Crystal & Symmetry & Case & Functional & Remark & Bulk resistivity at room temperature [uOhm cm] & measured \\
\hline
LaScPd2Ga2 & P-3m1 & - & DFT-r2SCAN & - & 51 & - \\
zirconium aluminum nitride (Zr$_{2}$AlN) & R$\bar{3}$m, rhombohedral & - & DFT-PBEsol & - & 27 & - \\
LaRu$_{2}$AsP & I4mm, tetragonal & - & DFT-PBEsol & - & 56 & - \\
intermetallic V$_{3}$Mo$_{5}$ & Im$\bar{3}$m, cubic & - & DFT-PBEsol & - & 5 & - \\
hafnium germanide (Hf$_{2}$Ge) & I4/mcm, tetragonal & +1.5% [100] uniaxial strain & DFT-r2SCAN & - & 24 & unstrained Hf2Ge (I4/mcm): resistivity = 40 μΩ cm (polycrystal, 293 K, four-probe) \\
intermetallic Hf$_{2}$ZrNi & P4/mmm, tetragonal & - & DFT-PBEsol & - & 35 & - \\
zirconium nickel phosphide (ZrNiP) & P6$_{3}$/mmc, hexagonal & - & DFT-PBEsol & - & 37 & - \\
intermetallic CaCu$_{3}$ & R$\bar{3}$m, rhombohedral & - & DFT-PBEsol & - & 8 & - \\
intermetallic V$_{4}$Mo$_{3}$ & R$\bar{3}$m, rhombohedral & - & DFT-r2SCAN & - & 14 & - \\
strontium aluminum silicide (SrAlSi) & P4/nmm, tetragonal & at the lattice parameters of CaAlSi & DFT-PBEsol & - & 30 & - \\
hcp copper & - & - & DFT-r2SCAN & - & 2 & Cu (fcc, Fm-3m): resistivity = 1.72 μΩ cm (293 K) \\
NiAl$_{3}$ (nickel trialuminide) & Cmcm, orthorhombic & - & DFT-r2SCAN & - & 10 & NiAl3 (Pnma): resistivity = 28.8 μΩ cm (298 K, printed as conductivity) \\
intermetallic MgTa$_{2}$Sn & P4/mmm, tetragonal & at the lattice parameters of MgZr$_{2}$Sn & DFT-PBEsol & - & 27 & - \\
platinum nickel silicide (PtNiSi$_{2}$) & P4mm, tetragonal & - & DFT-PBEsol & - & 15 & - \\
Ti2RhSi2 & P4/mbm & - & DFT-r2SCAN & doubtful & 81 & - \\
intermetallic RuCuNiAl$_{3}$ & P3m1, trigonal & - & DFT-PBEsol & - & 17 & - \\
CoGa2 & P4/mmm & - & DFT-PBEsol & - & 9 & - \\
Ta$_{2}$Nb$_{2}$CN$_{3}$ & Pmm2, orthorhombic & - & DFT-PBEsol & - & 30 & - \\
CsCl-type ruthenium aluminide & - & -2.4% [001] uniaxial strain & DFT-PBEsol & - & 6 & unstrained RuAl (Pm-3m): resistivity = 14.3 μΩ cm (polycrystal, 300 K, van der Pauw) \\
lutetium aluminum silicide (Lu$_{2}$AlSi$_{2}$) & Immm, orthorhombic & - & DFT-r2SCAN & - & 21 & - \\
intermetallic Ti$_{3}$TaNi$_{2}$ & Fmm2, orthorhombic & - & DFT-PBEsol & - & 88 & - \\
NiAs-type titanium arsenide & P6$_{3}$/mmc, hexagonal & shear strain of +4.5% between the [11$\bar{2}$0] and [1$\bar{1}$00] directions & DFT-r2SCAN & - & 35 & - \\
tantalum titanium boride (Ta$_{2}$TiB$_{6}$) & P6/mmm, hexagonal & - & DFT-r2SCAN & - & 6 & - \\
zirconium vanadium niobium nitride (ZrVNb$_{2}$N$_{4}$) & Pmm2, orthorhombic & - & DFT-PBEsol & - & 43 & - \\
ScPd5Al4 & P4/mmm & - & DFT-r2SCAN & - & 13 & - \\
ZnAlB4 & Immm & - & DFT-r2SCAN & - & 5 & - \\
intermetallic Pd$_{4}$AuCu & P4/mmm, tetragonal & - & DFT-PBEsol & - & 8 & - \\
niobium iridium silicide (NbIrSi$_{2}$) & Pmc2$_{1}$, orthorhombic & - & DFT-r2SCAN & - & 77 & - \\
full-Heusler YPd$_{2}$Sn & - & under 10 GPa & DFT-r2SCAN & - & 60 & YPd2Sn (Fm-3m) at ambient pressure: resistivity = 70.45 μΩ cm (polycrystal, 300 K, ac van der Pauw four-probe) \\
intermetallic Ir$_{2}$CuAl$_{6}$ & P$\bar{3}$m1, trigonal & - & DFT-PBEsol & - & 14 & - \\
intermetallic VRh$_{2}$Ag & Ama2, orthorhombic & - & DFT-PBEsol & doubtful & 47 & - \\
niobium aluminum tin carbide (Nb$_{4}$AlSnC$_{2}$) & P$\bar{6}$m2, hexagonal & - & DFT-PBEsol & - & 22 & - \\